AuBiNb₂O₆ [Pmm2, No. 25]
functional: MACE-MPA-0 (machine-learned potential)
remark: doubtful: it relaxed to a cell whose proportions differ from the given one's by over 8%
E_form: -1.90 eV per atom

BaNbO₂S [P4/mmm, No. 123]
functional: MACE-MPA-0 (machine-learned potential)
E_form: -2.29 eV per atom

dipalladium silicide [Fm3̄m, No. 225]
functional: r²SCAN
E_form: -0.62 eV per atom
measured: Pd2Si (P-62m): formation enthalpy = -240 kJ/mol (298 K)

ThPb [I41/amd]
functional: PET-MAD-S 1.6 (machine-learned potential)
E_form: -0.46 eV per atom

TiTaRuCo [P4mm, No. 99]
functional: r²SCAN
remark: doubtful: it includes the strain energy of another functional's geometry
E_form: -0.47 eV per atom

WSi [Cmmm, No. 65]
functional: GGA-PBEsol
E_form: 0.12 eV per atom

ZnHgSeTe [Pmm2, No. 25]
functional: PET-OMat-S (machine-learned potential)
E_form: -0.36 eV per atom

In₃P₂As [P3m1, No. 156]
functional: LDA
E_form: -0.21 eV per atom

W2Mo2SeTe7 [Pm]
functional: rev-vdW-DF2
E_form: -0.20 eV per atom

Mg₅S₄Se [R3m, No. 160]
functional: vdW-DF-cx
E_form: -1.55 eV per atom

Sr₂NdIn [Fm3̄m, No. 225]
functional: GGA-PBE
E_form: -0.04 eV per atom

AuSbO₂ [P3m1, No. 156]
functional: GGA-PBE
remark: doubtful: it includes the strain energy of another functional's geometry
E_form: -0.33 eV per atom

cubic lead hafnium oxide [Pm3̄m, No. 221], optimized from Pm-3m input geometry
functional: AM05
remark: doubtful: it includes the strain energy of another functional's geometry
E_form: -2.49 eV per atom

rocksalt lithium iodide
functional: GGA-PBE
E_form: -1.42 eV per atom
measured: formation enthalpy = -270.41 kJ/mol (298.15 K)

TaReS₂Se₂ [P6̄m2, No. 187]
functional: LDA
remark: doubtful: it includes the strain energy of another functional's geometry
E_form: -0.62 eV per atom

Ag₂NiSn [Pm, No. 6]
functional: r²SCAN
remark: doubtful: it includes the strain energy of another functional's geometry
E_form: 0.09 eV per atom

Ti₂CSi [Pmmn, No. 59]
functional: LAK
remark: doubtful: it includes the strain energy of another functional's geometry
E_form: -0.54 eV per atom

Sc₄C₂TeSe [R3m, No. 160]
functional: GGA-PBEsol
E_form: -0.55 eV per atom

AlBNSb [P-6m2]
functional: PBE+D3(BJ)
E_form: 0.42 eV per atom

wolframite-type scandium orthotantalate
functional: GGA-PBE
E_form: -3.20 eV per atom

IrCo₂Ni [P6̄m2, No. 187]
functional: r²SCAN
remark: doubtful: it includes the strain energy of another functional's geometry
E_form: 0.05 eV per atom

RuCoSi2 [P4/mmm]
functional: r²SCAN
remark: doubtful: it includes the strain energy of another functional's geometry
E_form: -0.44 eV per atom

KLi₇O₄ [P4̄3m, No. 215]
functional: MACE-MPA-0 (machine-learned potential)
E_form: -1.61 eV per atom

rock-salt SrO [Fm-3m]
functional: GGA-PBE
E_form: -2.98 eV per atom
measured: formation enthalpy = -592 kJ/mol (298 K, Kubaschewski thermochemical tables)